Computed values

[HSE06] Cu2S3Sn (Cc, monoclinic), at a pressure of 9 GPa: computed bandgap energy = 1.0 eV
[PBEsol] AlV4Zn5 (P1, triclinic): density ρ = 6.843 g/cc, mean nearest-neighbor separation = 2.527 Å, a-axis lattice constant = 4.697 Å, unit-cell edge length b = 5.309 Å, lattice parameter c = 6.072 Å, avg. distance from Al to its 12 NNs = 2.685 Å
[AM05] ordered AlP0.5As0.5 (P-4m2, tetragonal), at a pressure of 4 GPa: V/N = 21 A^3/atom
[HSE06] ordered Zr0.5Ti0.5 (P-6m2, hexagonal), (1,1) superlattice: computed bandgap energy = 0.0 eV
[HSE06] AgBaGaPd (R3m, rhombohedral) (remark: without LO-TO splitting): ω_max(Γ) = 165 cm-1
[MACE-MPA-0 (machine-learned potential)] Ba3Bi2O8 (R-3m, rhombohedral): E_f = -1.9 eV atom⁻¹
[r2SCAN] RhSiSr (P4/nmm, tetragonal) (remark: without LO-TO splitting): ω_max(Γ) = 358 cm-1
[PBEsol] AsMo3P2 (P-6m2, hexagonal) (remark: without LO-TO splitting): ω_max(Γ) = 442 cm-1
[HSE06] CNVW (Amm2, orthorhombic): E_f = -0.6 eV atom⁻¹
[HSE06] AuF4Na (I4/mcm, tetragonal): E_f = -1.8 eV atom⁻¹
[HSE06] Zn2Sn2SbP3 (C2): orientationally averaged effective hole mass (harmonic average) = 0.164 m_e, excess enthalpy over a mechanical mixture of I-42d ZnSnP2 and I-42d ZnSnSb2 = 33.52 meV/atom
[M11] GeSi2 (I-4m2, tetragonal), -3% isotropic strain within the (001) plane: computed bandgap energy = 4.5 eV
[MACE-MPA-0 (machine-learned potential)] Ge2IrRu (P4/mmm, tetragonal) (remark: without LO-TO splitting): ω_max(Γ) = 222 cm-1
[MS0] CNSi2Zr4 (P-3m1, trigonal): V/N = 16 A^3/atom
[OFR2] ordered Hf0.5Ti0.5Te3 (Pm, monoclinic): density of states N(E) averaged over approximately EF ± 0.2 eV = 0.323 states/eV per atom
[r2SCAN+rVV10] Ga4GeSTe6 (P-3m1, trigonal): lowest optical phonon frequency at Γ (imaginary shown as negative) = -202.7 cm-1
[LDA] 3R-MoSSe (R3m, rhombohedral), +0.75% isotropic strain within the (0001) plane: computed smallest valence-to-conduction band gap at the same k-point = 1.488 eV
[PET-OMat-S (machine-learned potential)] Al2N3Sc (Immm, orthorhombic): isotropic average of the lattice thermal conductivity tensor at 300 K = 11.57 W/m-K, orientation-averaged phonon thermal conductivity at 300 K for isotopically pure material = 11.57 W/m-K
[HSE06] Al2Zr (P6/mmm, hexagonal), uniaxially strained by -4.5% along [1-100]: V/N = 18 A^3/atom
[HLE16] ordered Cd2Si0.5Ge0.5O4 (F-43m, cubic): electron effective mass = 0.30 m_e
[r2SCAN] CGeNbZr (P-3m1, trigonal): E_f = -0.8 eV atom⁻¹
[r2SCAN] Mg3Zr (P4/mmm, tetragonal): bulk modulus K = 54 GPa
[HSE06] ordered Mg0.2Cd0.8Se (R3m, rhombohedral), +2.4% isotropic strain within the (0001) plane: V/N = 29 A^3/atom
[r2SCAN] AsGeMgP (I212121, orthorhombic), with the lattice vectors of MgSnPAs (remark: doubtful): static dielectric constant ε0 = 13
[PET-MAD-S 1.6+D3(BJ) (machine-learned potential)] CSi (Cmmm, orthorhombic), at a pressure of 9 GPa (remark: doubtful: it relaxed to a cell whose proportions differ from the given one's by over 8%; without LO-TO splitting): ω_max(Γ) = 1447 cm-1; vs lab value: CSi (3-layer polytype, F-43m) at ambient pressure: highest zone-centre phonon 795 cm⁻¹ (Raman)
[r2SCAN] Sn2Si3 (C2/m): V/N = 25 A^3/atom
[PBEsol] Cu4Ti3 (I4/mmm, tetragonal), -2% isotropic strain within the (001) plane: total magnetic moment per atom = 0.1 μB/atom
[PET-MAD-S 1.6 (machine-learned potential)] Ra2LaMoO6 (Fm-3m), -1.5% biaxial strain in the (001) plane, other dimensions held: E_strain = 11.02 meV/atom, mean biaxial stress (tension positive) = -4.819 GPa
[HSE06] ScAl2B2N5 (Imm2): computed smallest valence-to-conduction band gap at the same k-point = 3.391 eV
[HSE06] Ti2VMo9 (Immm): computed bandgap energy = 0.0 eV
[HSE06] Al2CuPt2Ru (P-4m2, tetragonal) (remark: without LO-TO splitting): ω_max(Γ) = 342 cm-1
[PBEsol] CaS4SeZn4 (R3m, rhombohedral): electron effective mass = 0.17 m_e